{"formula": "ordered Si₀.₅Ge₀.₃₇₅Sn₀.₁₂₅", "sg": "P3m1", "case": "neutral silicon vacancy (VSi) (next to 4 Ge), 32-atom supercell", "xc": "GFN1-xTB (tight binding)", "mean density of states in a window of roughly ±0.4 eV centred on E_F [states/eV per atom]": 0.268}
{"formula": "ordered Ta₀.₈Nb₀.₂C", "sg": "C2/m", "xc": "PET-OMAD-S (machine-learned potential)", "lowest zone-centre optic mode frequency (negative when imaginary) [cm-1]": 86.99}
{"formula": "B1 sodium bromide", "measured": "band gap 7.5 eV (NaCl structure)", "xc": "GW (G₀W₀@PBE)", "calculated E_gap [eV]": 6.77}
{"formula": "ZB indium phosphide", "measured": "bulk modulus 71 GPa (from measured elastic constants)", "xc": "GGA-PBE", "compression modulus [GPa]": 60}